Computed values

HSE06 predicts that RuPt3Ni2 (#156) (same cell size and shape as RuCo3Ni2) has a net magnetization of 0.46 μ_B/atom.
r2SCAN gives Mn2CoSn3 (#65) a net magnetization of 1.35 μ_B/atom.
PBEsol gives full-Heusler Co2FeAl (ε_biax = -3% in the (001) plane) a net magnetization of 1.23 μ_B/atom. As measured, unstrained Co2FeAl (Fm-3m) has a saturation moment per atom of 1.32 μB (low temperature compared to Tc, SQUID magnetometry).
PBEsol predicts that NiZrF6 (#225) (ε_biax = -0.75% in the (001) plane) has a net magnetization of 0.25 μ_B/atom.
HSE06 gives Co4SiGe (Imma) a net magnetization of 1.16 μ_B/atom.
HSE06 predicts that CsKBaMnBr6 (#156) has a net magnetization of 0.50 μ_B/atom.
SCAN+rVV10 predicts that MnGa (#63) has a net magnetization of 1.66 μ_B/atom.
LDA gives FePt (#51) a net magnetization of 0.00 μ_B/atom. As measured, FePt (P4/mmm) has a saturation moment per atom of 1.7 μB (magnetization).